{"compound": "C40 Si₂Ta", "space_group": "P6₂22", "method": "DFT (PBE)", "computed band gap [eV]": 0.00, "measured": "band gap = 0 eV (a metal, no gap)"}